Computed values

Calculations on the neutral Nb vacancy in orthorhombic TiNbO$_{4}$ (Cmmm) (24-atom simulation cell) with GGA-PBEsol (remark: doubtful) yield a DOS near E$_{F}$ (about ±0.4 eV) of 0.217 states/eV per atom.

With DFT-LDA, we obtain for the (10-10) surface of wurtzite InN (P63mc) (9.2 Å film) an E$_{vac}$ − E$_{CBM}$ of 5.13 eV. Experimentally, InN (P63mc) has an electron affinity of 5.8 eV (approximate value).

With GGA-PBEsol, we obtain for tetragonal K$_{5}$Sr$_{2}$P$_{3}$ (I4/mmm) an enthalpy of formation of -0.59 eV/atom.

With HSE06+D3(BJ), we obtain for the (100) surface of tetragonal KZnBi (P4/nmm) (4.7 Å thick) a calculated minimum direct band gap of 0.512 eV.

With r2SCAN meta-GGA, we obtain for a neutral N vacancy (next to 3 Hf, 1 Ti and 2 Zr) in Hf3ZrTi2N6 (P-1) (24-atom cell) an average displacement of first-nearest-neighbor atoms away from the defect site of 0.026 Å and a largest displacement magnitude among host-lattice atoms of 0.082 Å.

Calculations on trigonal Al$_{2}$NP (P3m1) with MACE-MPA-0 (machine-learned potential) yield a volume of 15.2 Å3/atom.

Calculations on monoclinic SiGeN$_{2}$O (P2$_{1}$) with MACE-MPA-0 (machine-learned potential) yield a volume of 13.2 Å3/atom.

With r2SCAN+rVV10, we obtain for the (001) surface of orthorhombic V$_{2}$Cl (C222) (17.2 Å thick) (remark: doubtful: it includes the strain energy of another functional's geometry) a surface energy γ of 4.48 J m-2.

With GGA-PBE, we obtain for the (100) surface of monoclinic YNbO$_{4}$ (P2$_{1}$) (15.3 Å thick) (remark: doubtful: it includes the strain energy of another functional's geometry) a surface energy γ of 0.98 J m-2.

Calculations on an isolated sheet of tetragonal Ni$_{2}$SSe (P4mm) (5-layer slab) with DFT-LDA (remark: doubtful) yield a work function Φ of 4.79 eV.

With optB88-vdW, we obtain for a neutral Ta-on-Mo antisite in TaMoS2Se2 (R3m) (24-atom cell, from the pure elements) (remark: doubtful: it includes the strain energy of another functional's geometry) an E$_{form}$ of -0.65 eV.

With DFT-LDA, we obtain for the (010) surface of monoclinic AlGaAs$_{2}$ (Cm) (7.9 Å thick) a surface energy γ of 0.76 J m-2.

With RPBE, we obtain for a sheet of ZrTi2Se6 (remark: doubtful: the cell and its end members may not have kept one structure) a ΔE$_{mix}$ vs. isostructural 2D TiSe$_{2}$ and 2D ZrSe$_{2}$ of 14.87 meV/atom.

Calculations on monoclinic Sn$_{2}$PbGe$_{5}$Te$_{2}$Se$_{6}$ (Cm) with rVV10 yield a calculated density of 5.661 g cm⁻³, a mean nearest-neighbour distance of 2.698 Å, a lattice constant a of 9.360 Å, a lattice parameter b of 8.260 Å, a unit-cell edge length c of 12.54 Å and a ∠(a, c) of the conventional cell of 111.6 °.

With PBE+D3(BJ), we obtain for an isolated sheet of monoclinic WSSe (C2/m) (1 monolayer) an E$_{vac}$ − E$_{CBM}$ of 3.62 eV.

Calculations on alpha-Ge with GGA-PBE yield a volume of 24.1 Å3/atom. Experiment gives it a volume of 22.63 Å³/atom (298 K, diffraction).

With GGA-PBEsol, we obtain for orthorhombic Ta$_{2}$GeTe (Imm2) an enthalpy of formation of -0.16 eV/atom.

Calculations on a Zn dopant on an In site (site 1 of 3) in trigonal In$_{3}$Ga$_{2}$AlN$_{6}$ (P3m1) (with 11.1% zinc) with GGA-PBEsol (remark: doubtful) yield a cell spin magnetic moment of 0.251 Bohr magnetons and a maximum atom-resolved spin moment of 0.052 Bohr magnetons.

With DFT-LDA, we obtain for the (101) surface of tetragonal Mg$_{2}$Ni (I4/mcm) (4.0 Å thick) a mean nearest-neighbour distance of 2.428 Å, a separation of the film's two opposite outermost atomic planes of 2.680 Å and a minimum nearest-neighbour distance of 2.278 Å.

Calculations on the (11$\bar{2}$0) surface of trigonal MgCdSSe (P3m1) (4.2 Å thick) with GGA-PBE yield a valence band maximum below the vacuum level of 6.26 eV.

Calculations on sapphire (Al$_{2}$O$_{3}$) with rigid-ion Morse (force field) yield an elastic modulus C$_{44}$ of 113.8 GPa, a VRH Poisson's ratio of 0.289, a polycrystalline longitudinal sound velocity of 10.58 km s⁻¹, an isotropic aggregate V$_{S}$ of 5.761 km s⁻¹ and an elastic Debye temperature θ$_{D}$ of 943.6 K. Experiment gives it a C44 of 145.4 GPa (corundum, single crystal, 298 K), a Poisson's ratio of 0.25 (engineering ceramic), a longitudinal speed of sound of 10.83 km/s (corundum, 298 K, isotropic average from elastic moduli), a transverse speed of sound of 6200 m/s, or 6.2 km/s (ceramic, 293 K, 99.8% Al2O3, 0.2% MgO, 96% dense) and a Debye temperature of 1045 K (α, calorimetric, from low-temperature specific heat).

Calculations on an As dopant on an O site (site 3 of 5) in rhombohedral Mg$_{2}$Zn$_{3}$O$_{5}$ (R3m) (1 in every 20 substituted) with r2SCAN meta-GGA yield a calculated largest energy gap near the Fermi level of 0.360 eV and a calculated energy separation between the highest filled and lowest empty states of 0.000 eV. When Zn0.6Mg0.4O (alloy, wurtzite, P63mc) is measured, the optical gap is 4.35 eV (film, 298 K, approximate, excitonic absorption edge, barrier layers, optical transmittance).

Calculations on the (110) surface of orthorhombic CoNiGeSi (Pmm2) (6.7 Å thick) with r2SCAN meta-GGA yield a DOS near E$_{F}$ (about ±0.2 eV) of 0.651 states/eV per atom.

Calculations on an isolated sheet of orthorhombic WMoO$_{6}$ (Pmc2$_{1}$) (1 monolayer) with PBE0@PBE yield a calculated E$_{gap}$ of 3.44 eV.